TlKCl$_2$ (No. 164) was studied in r2SCAN, where its calculated band gap E$_g$ equals 4.2 eV.

CuBS$_2$ (No. 122) ((001) biaxial strain, ε = +1%) was studied in LDA, where its calculated band gap E$_g$ equals 1.6 eV. When CuBS2 (I-42d) is measured, the optical gap is 3.61 eV (at an unstated temperature, by diffuse reflectance, on a powder).